As₂CuLuZn (space group P3m1) by SevenNet-0 (machine-learned potential) -> atomic volume 19 A^3/atom
Cl₆FeFr₂Na (space group Fm3̄m) by r2SCAN meta-GGA -> atomic volume 29 A^3/atom
Co₃Hf₂Mn (space group R3̄m) by MACE-MPA-0 (machine-learned potential) -> atomic volume 14 A^3/atom
Cr₃V (space group Cmcm) by DFT (PBEsol) -> atomic volume 12 A^3/atom
ordered Cs₀.₇₅Rb₀.₂₅F₂ (space group Immm) by r2SCAN meta-GGA -> atomic volume 21 A^3/atom
Na₂PtS₂ (space group Immm) by r²SCAN+D3(BJ)-ATM -> atomic volume 19 A^3/atom
Cu₃Ti₅ (space group Im3̄m) by HSE06 hybrid DFT -> atomic volume 15 A^3/atom
η-AuSn₄ (space group Ccce) by r2SCAN meta-GGA -> atomic volume 26 A^3/atom [lab value: AuSn4 (Aea2): volume = 24.84 Å³/atom (diffraction)]